formula & space group & system & functional & result & measured \\
\hline
tetragonal ruthenium vanadium oxide (RuVO$_4$) & P-42$_1$m & - & r2SCANh & magnetic moment per atom 0.0 μB/atom & - \\
rhombohedral sodium yttrium hafnium nitride (NaYHf$_2$N$_4$) & R-3m & temperature: 300 & Boltzmann equation in PET-MAD, on a structure that the potential relaxed and DFT didn't & wave-like tunneling fraction of κ$_L$ at room temperature from the Boltzmann transport equation with a machine learning potential 2.42 %; τ$_{4ph}$⁻¹/τ$_{tot}$⁻¹ for heat-carrying phonons at room temperature (machine-learned potential, Boltzmann equation) 7.8 %; phonon mean-free-path at a normalised accumulated thermal conductivity of 0.5 at room temperature (Peierls–Boltzmann equation, ML interatomic potential) 19.9 nm; 300 K lattice thermal conductivity (LTC) along a from the Peierls–Boltzmann equation using a machine-learned potential 13.76 W/(m K); lattice thermal conductivity along the b axis at room temperature from the Boltzmann transport equation with a machine-learning potential 13.76 W/(m K); lattice thermal conductivity along [001] at room temperature obtained by solving the BTE with MLIP force constants 3.13 W/(m K) & - \\
TbNiSi2 & Cmcm & (110) surface, no spin & r²SCAN & vacuum work function 3.3 eV & - \\
cubic intermetallic LiCu$_{12}$Al$_{16}$ & I-43m & - & r²SCAN & signed spin polarisation of the current (majority +, minority −) 0.00 %; minimum directional plasma frequency 4.78 eV; largest principal value of the plasma frequency tensor 4.78 eV; ρ × λ 15.6 10⁻¹⁶ Ω m²; best-axis ρλ product 15.6 10⁻¹⁶ Ω m²; (ρλ)_max (worst axis) 15.6 10⁻¹⁶ Ω m² & - \\
WO3 & I23 & - & r²SCAN & atomic volume 13 Å3/atom & WO3 (P21/c): volume 13.24 Å³/atom (diffraction) \\
orthorhombic mercury sulfide (HgS) & Pnma & - & HSE06 & HSE06 conduction-band complexity factor 5.6; effective mass m* of electrons along the axis of smallest mass from the HSE06 hybrid functional 0.26 m_e; HSE06 conduction-band effective mass in the heavy-mass direction 1.11 m_e; minimum vertical separation between the two lowest conduction bands near the CBM (HSE06) 0.00 eV; assured n-type complexity factor calculated with the HSE06 hybrid functional 5.6; assured conduction-band density of states effective mass at the HSE06 level 1.19 m_e & - \\
cubic tantalum boride (TaB$_{12}$) & Fm-3m & - & r²SCAN & formation energy per atom 0.0 eV per atom & - \\
monoclinic scandium oxide (Sc$_2$O$_3$) & C2/m & - & DD-r2SCANH & difference between the lowest direct and fundamental band gaps (E$_{dir}$ − E$_g$) in DD-r2SCANH 0.18 eV & - \\